Calculated properties

DFT (PBEsol) predicts that monoclinic TiMnO<sub>4</sub> (space group P2<sub>1</sub>/c) (+2% biaxial strain in the (001) plane) has a maximum local spin moment of 2.285 μB, an E(ε) − E(0) of 9.451 meV per atom and an average of the two in-plane principal stresses (tension taken as positive) of 7.664 GPa. MS2 gives tetragonal MnCu<sub>4</sub>Hg<sub>5</sub> (space group P4/mmm) (+2.4% biaxial strain in the (001) plane) a N(E) within ~0.2 eV of E<sub>F</sub> of 0.308 states/eV per atom, a degree of spin polarisation around E<sub>F</sub> of -18.19 % and a maximum local spin moment of 4.057 μB. HSE12s gives orthorhombic CrHfCN (space group Imma) a net magnetic moment μ of 0.71 μB per atom. LMBJ gives tetragonal Ca<sub>2</sub>SbH (space group P4/nmm) a theoretical direct band gap of 1.690 eV. vdW-DF-cx+U gives NiZrO3 (space group R-3) a net magnetic moment μ of 0.40 μB per atom. MS2 gives BaSr3Pb4Bi4S2 (space group Amm2) (remark: doubtful: it includes the strain energy of another functional's geometry) a ΔE<sub>f</sub> of -0.58 eV per atom. SOGGA11 predicts that monoclinic Li<sub>3</sub>BiO<sub>4</sub> (space group P2/c) (remark: doubtful: it includes the strain energy of another functional's geometry) has a ΔE<sub>f</sub> of -1.34 eV per atom. DFT-LDA predicts that monoclinic NpSi (space group P2<sub>1</sub>/m) (+4.5% biaxial strain in the (100) plane) has a theoretical band gap of 0.00 eV. r2SCAN meta-GGA gives alpha-quartz silicon(IV) oxide (space group P3<sub>2</sub>21) a volume of 12.7 Å^3/atom. In experiments on it, the volume is 12.56 Å³/atom (298 K, diffraction). r2SCAN-L predicts that rhombohedral MnCr<sub>2</sub>GeS<sub>6</sub> (space group R3) (R3 order with 100% unlike pairs) has a N(E) within ~0.4 eV of E<sub>F</sub> of 0.325 states/eV per atom, a degree of spin polarisation around E<sub>F</sub> of 40.33 % and a maximum local spin moment of 4.232 μB. DFT (PBEsol) gives Ti4WC4N (space group R-3m) a theoretical band gap of 0.00 eV. r2SCAN+rVV10 predicts that orthorhombic SnAsSe (space group Pnna) has a volume of 29.2 Å^3/atom. PET-MAD-S 1.6 (machine-learned potential) gives monoclinic Rb<sub>2</sub>SrZn<sub>2</sub>S<sub>4</sub> (space group C2/m) a lowest zone-center optical phonon frequency (negative if imaginary) of 51.69 cm^-1. MS-PBEl gives hexagonal Hf<sub>3</sub>Pt<sub>2</sub>NiAl<sub>3</sub> (space group P-62m) (+2.4% uniaxial strain along [0001], other dimensions held) a N(E) within ~0.2 eV of E<sub>F</sub> of 0.373 states/eV per atom, an E(ε) − E(0) of 5.794 meV per atom and a σ<sub>uniaxial</sub> (tensile > 0) of 4.013 GPa. vdW-DF3-opt2 predicts that tetragonal V<sub>3</sub>B<sub>2</sub> (space group P4/mbm) (-0.8% biaxial strain in the (001) plane) has a N(E) within ~0.2 eV of E<sub>F</sub> of 0.350 states/eV per atom, an E(ε) − E(0) of 2.295 meV per atom and an average of the two in-plane principal stresses (tension taken as positive) of -4.860 GPa. r2SCAN meta-GGA predicts that LuIn2BiTe4 (space group P2/m) has a volume of 33.8 Å^3/atom. PET-OMat-S (machine-learned potential) gives trigonal V<sub>2</sub>Ta<sub>4</sub>C<sub>3</sub>N<sub>3</sub> (space group P3m1) a volume of 10.5 Å^3/atom. MACE-MPA-0 (machine-learned potential) gives monoclinic ordered ZrVS<sub>3.5</sub>Se<sub>0.5</sub> (space group Cm) a volume of 21.3 Å^3/atom. r2SCAN meta-GGA predicts that trigonal Sr<sub>3</sub>Fe<sub>2</sub>SnS<sub>9</sub> (space group P-3m1) has a net magnetic moment μ of 0.50 μB per atom. r2SCAN meta-GGA predicts that tetragonal La<sub>2</sub>Ni<sub>4</sub>CuSi<sub>3</sub> (space group P-4m2) (-1.5% biaxial strain in the (110) plane) has a volume of 15.9 Å^3/atom. r2SCAN meta-GGA gives tetragonal FeNi<sub>5</sub> (space group P4/mmm) a N(E) within ~0.2 eV of E<sub>F</sub> of 0.958 states/eV per atom, a degree of spin polarisation around E<sub>F</sub> of -69.02 % and a maximum local spin moment of 2.968 μB. PBE0@PBE gives monoclinic bismuth(III) bromide (BiBr<sub>3</sub>) (space group P2<sub>1</sub>/c) (-1% uniaxial strain along [010]) a theoretical band gap of 4.13 eV. DFT (PBEsol) gives orthorhombic NaHCl<sub>2</sub> (space group Pnnm) (+1.5% uniaxial strain along [010]) a hole eff. mass (directional harmonic avg.) of 1.329 m₀, an E(ε) − E(0) of 0.241 meV per atom and a σ<sub>uniaxial</sub> (tensile > 0) of 0.293 GPa. HSE06 hybrid DFT gives orthorhombic ordered Ga<sub>0.625</sub>Al<sub>0.375</sub>P (space group Amm2) (-2% uniaxial strain along [001]) a theoretical direct band gap of 2.088 eV, an E(ε) − E(0) of 2.566 meV per atom and a σ<sub>uniaxial</sub> (tensile > 0) of -1.955 GPa. DFT (PBEsol) gives tetragonal TiCo<sub>4</sub>Ge<sub>3</sub> (space group I4/mmm) a shear sound speed (polycrystalline) of 1.858 km s⁻¹ and a Debye temperature from elastic wave velocities of 275.1 K. SevenNet-0 (machine-learned potential) predicts that Mo2VN (space group P63/mmc) (remark: without LO-TO splitting) has a highest optical phonon frequency at Γ of 515 cm^-1. vdW-DF3-opt1 gives O1-nickel(IV) oxide (space group P-3m1) a volume of 9.7 Å^3/atom. r2SCAN meta-GGA gives trigonal Na<sub>2</sub>ThSb<sub>2</sub> (space group P-3m1) (+1.5% shear strain between [1-100] and [11-20]) (remark: doubtful) a hole eff. mass (directional harmonic avg.) of 0.428 m₀. SevenNet-l3i5 (machine-learned potential) predicts that La6GaPb2 (space group Amm2) (remark: doubtful: it relaxed to a cell whose proportions differ from the given one's by over 8%) has a volume of 33.6 Å^3/atom. DFT (PBEsol) predicts that rhombohedral TlBiSTe (space group R3m) has a volume of 29.8 Å^3/atom. B3LYP gives Ca4SiGeO8 (space group Cmmm) a theoretical direct band gap of 6.218 eV. DFT (PBEsol) predicts that tetragonal Pt<sub>4</sub>AuNi<sub>5</sub> (space group P4/mmm) has a K<sub>0</sub> of 238 GPa.